- ScHf3O2S2 (P3m1), on the lattice of ScHf3C2S2: DFT-PBEsol electronic density of states near the Fermi level (within about 0.2 eV) 0.712 states/eV per atom
- monoclinic In2AlGaN3As (Cm): DFT (LDA) (remark: doubtful: it includes the strain energy of another functional's geometry) formation enthalpy -0.33 eV per atom
- orthorhombic ordered W0.5Mo1.5Nb (Cmmm): DFT-r2SCAN ρ 11.12 g/cc, mean NN distance 2.743 angstrom, unit-cell parameter a 3.195 angstrom, b lattice parameter 4.539 angstrom, unit-cell parameter c 13.54 angstrom, mean distance between the tungsten site and the 8 closest atoms 2.743 angstrom
- Na2SnZrSe2S2 (P2/m): M06-SX (remark: doubtful: it includes the strain energy of another functional's geometry) enthalpy of mixing ΔH_mix from the P2/m end members Na2SnZrSe4 and Na2SnZrS4 12.41 meV atom⁻¹
- tetragonal LiLa2CuO2S2 (P-4m2), +0.8% isotropic strain within the (100) plane: evGW0@r²SCAN calculated band-gap energy 3.57 eV
- Pb4Te2BrCl3 (Cm): LDA (VWN) (remark: doubtful: it includes the strain energy of another functional's geometry) enthalpy of mixing ΔH_mix from the R-3m end members Pb2TeBr2 and Pb2TeCl2 1.185 meV atom⁻¹
- cubic TaIrCuAl (F-43m): SCAN calculated minimum direct band gap 1.160 eV
- tetragonal VNbRh6 (P4/mmm): DFT-r2SCAN atomic volume 14.0 A^3/atom
- MgLuCuP2 (P3m1): DFT-r2SCAN (remark: doubtful: the gap is so narrow that the bands may be inverted) hole effective mass (harmonic mean over directions) 0.242 m_0
- orthorhombic ordered GaP0.5As0.25Sb0.25 (Pmm2): DFT (LDA) calculated band-gap energy 0.26 eV
- Rh2Cu3 (R-3m): DFT-PBEsol formation enthalpy 0.05 eV per atom
- hexagonal BaHgO2 (P63/mmc): r²SCAN+D3(BJ)-ATM (remark: without LO-TO splitting) top zone-centre optical mode 713 1/cm
- tetragonal YTi2N3 (I4/mmm), at p = 1.5 GPa: DFT-HSE06 (remark: without LO-TO splitting) top zone-centre optical mode 615 1/cm
- tetragonal Mg4IrCu (I422): rev-vdW-DF2 atomic volume 18.1 A^3/atom
- Sr2Mg5Ga3 (Amm2): PET-MAD-S 1.6 (machine-learned potential) Debye temperature from elastic wave velocities 269.8 K
- monoclinic CuGaBr4 (C2): DFT-PBEsol orientationally averaged electronic relative permittivity εr,∞ 4.133, long-wavelength refractive index n∞ averaged over polarisation directions 2.033
- tetragonal MgAgAs (P4/nmm): PET-MAD-S 1.6 (machine-learned potential) atomic volume 18.9 A^3/atom [experimental value: MgAgAs (F-43m): volume 20.25 Å³/atom (diffraction)]
- rhombohedral ordered Sc2S0.5Se1.5Te (R3m): DFT-r2SCAN hole effective mass (harmonic mean over directions) 0.474 m_0
- D019 WCo3 (P63/mmc), -2% uniaxial strain along [0001]: DFT-PBEsol atomic volume 11.0 A^3/atom [experimental value: unstrained WCo3 (P63/mmc): volume 11.69 Å³/atom (diffraction)]
- tetragonal LaCoSi3 (I4mm): DFT-PBEsol electronic density of states near the Fermi level (within about 0.2 eV) 0.382 states/eV per atom, direction-averaged ωp 3.763 eV, Drude plasma frequency for light polarized in the basal plane 3.989 eV, ħω_p,c 3.265 eV, directionally averaged resistivity–mean free path product 17.42 10⁻¹⁶ Ω m², (ρλ)_ab 16.18 10⁻¹⁶ Ω m²
- Ti6Ga2C (P4/mmm): DFT-HSE06 electronic density of states near the Fermi level (within about 0.2 eV) 0.636 states/eV per atom, Voigt–Reuss–Hill shear modulus 88.09 GPa, Young's modulus (Voigt–Reuss–Hill average) 220.2 GPa, elastic stiffness coefficient c11 277.9 GPa, elastic stiffness coefficient c12 85.31 GPa, elastic stiffness coefficient c13 95.74 GPa
- monoclinic ordered HfTa0.5Nb0.5Si0.25Ge0.75 (C2): DFT-r2SCAN electronic density of states near the Fermi level (within about 0.4 eV) 0.445 states/eV per atom, highest Γ-point phonon frequency of the simulation cell 356.4 1/cm, enthalpy of mixing ΔH_mix from the Immm end members Hf2TaNbGe2 and Hf2TaNbSi2 -0.38 meV atom⁻¹
- rhombohedral ordered Ga0.8Al0.2P0.6As0.4 (R3m), -3% isotropic strain within the (10-10) plane: DFT-r2SCAN minimum optical phonon frequency ω_min at the Γ point (imaginary modes negative) 47.52 1/cm, orientationally averaged electronic relative permittivity εr,∞ 9.425, long-wavelength refractive index n∞ averaged over polarisation directions 3.070
- Rb2PdF5 (P4/mmm), at 2.5 GPa: DFT-PBEsol (remark: without LO-TO splitting) top zone-centre optical mode 548 1/cm
- monoclinic ordered In0.5Ga0.5N (P2/m): r²SCAN+D3(BJ)-ATM (remark: doubtful) orientationally averaged electronic relative permittivity εr,∞ 8.384, long-wavelength refractive index n∞ averaged over polarisation directions 2.896
- trigonal GaAl2As3 (P3m1), -1% isotropic strain within the (10-10) plane: DFT-HSE06 calculated band-gap energy 1.99 eV
- trigonal Zr3S5Te (P3m1), at p = 3 GPa: rVV10 atomic volume 22.7 A^3/atom
- hexagonal TiAg3 (P63/mmc), -1% isotropic strain within the (0001) plane: HSE03 magnetic moment per atom 0.49 μ_B/atom
- trigonal ordered ZrS1.5Te0.5 (P3m1), +0.5% isotropic strain within the (0001) plane: rVV10 (remark: without LO-TO splitting) top zone-centre optical mode 311 1/cm
- tetragonal SrCaCd (P4/nmm): HSEsol electronic density of states near the Fermi level (within about 0.2 eV) 0.839 states/eV per atom
- CsNaZn2P2 (P-3m1): TASK calculated minimum direct band gap 2.584 eV
- tetragonal LaPt2Si2 (I4/mmm): WC electronic density of states near the Fermi level (within about 0.2 eV) 0.603 states/eV per atom